First-principles data

* HfSiO₄ (C2): LAK (remark: doubtful: it includes the strain energy of another functional's geometry) heat of formation -3.3 eV atom⁻¹; vs experiment: HfSiO4 (I41/amd): formation enthalpy -2050 kJ/mol, or -3.542 eV/atom (powder, 298 K, drop solution calorimetry)
* In3GaSbAs3 (R3m), +1% biaxial strain in the (0001) plane: MACE-MPA-0 (machine-learned potential) strain energy per atom 1.844 meV per atom, average in-plane stress (tensile positive) 0.982 GPa
* Ge₂SSe (P4/mmm): optB88-vdW (remark: doubtful: so small a gap may close between the k-points) computed bandgap energy 0.0 eV; vs experiment: Ge2SSe (alloy, Pnma): band gap 1.28 eV (optical absorption)
* Pb₂HfTiS₆ (Pmm2): PBE density ρ 5.330 g/cm³, avg. NN distance r_NN 2.453 Å, length of lattice vector a 4.781 Å, unit-cell edge length b 9.497 Å, c-axis length 5.717 Å, mean first-shell distance at the S site 2.442 Å
* quartz (SiO₂) (P3₂21), (0001) in-plane biaxial strain of +1%: r2SCAN+D3(BJ)-ATM volume 13 Å³/atom; vs experiment: unstrained SiO2 (P3221): volume 12.56 Å³/atom (298 K, diffraction)
* In₂GaAlSe₆ (R3): MACE-MPA-0 (machine-learned potential) arithmetic mean of the Voigt and Reuss shear moduli 14.39 GPa, E_Hill 40.02 GPa, elastic stiffness constant C11 94.09 GPa, elastic stiffness constant C12 61.27 GPa, elastic stiffness constant C13 37.89 GPa, elastic stiffness constant C33 91.20 GPa
* InAlPSb (P4̄m2), using the InAlAsSb cell parameters: MACE-MPA-0 (machine-learned potential) (remark: without LO-TO splitting) highest optical phonon frequency at Γ 329 cm^-1
* Ag₂MnSiO₄ (P3̄m1), (0001) in-plane biaxial strain of +4.5%: PBE+D3(BJ) (remark: doubtful) strain energy per atom 52.03 meV per atom
* Ga₂NP (P3m1): PBE (remark: without LO-TO splitting) highest optical phonon frequency at Γ 541 cm^-1
* CdMgTe₂ (P3m1), (0001) in-plane biaxial strain of -1.6%: PBEsol average electron effective mass 0.11 mₑ
* Cu₃PS₄ (Pm), (001) in-plane biaxial strain of +0.8%: r2SCAN length of lattice vector a 5.960 Å, unit-cell edge length b 3.976 Å, c-axis length 5.943 Å, density ρ 4.127 g/cm³, avg. NN distance r_NN 2.178 Å, minimum first-shell distance around Cu 2.225 Å
* RbFeCl3 (P63/mmc), -1% biaxial strain in the (0001) plane: r2SCAN volume 25 Å³/atom
* LuAlZrO₅ (Amm2), at 6 gigapascals: PBEsol volume 13 Å³/atom
* InScMn₂O₆ (P3̄m1), FM ordering: PBE computed bandgap energy 0.0 eV
* Ni₂AsSb (P6̄m2), at 2 gigapascals: PBEsol length of lattice vector a 3.745 Å, c-axis length 5.002 Å, density ρ 8.584 g/cm³, avg. NN distance r_NN 2.445 Å, minimum first-shell distance around Ni 2.391 Å, distance from Ni to its farthest first-shell neighbor 2.611 Å
* SnGe₄STe₄ (R3m), +1.5% (112̄0) biaxial strain, out-of-plane dimension fixed: rev-vdW-DF2 average electron effective mass 0.29 mₑ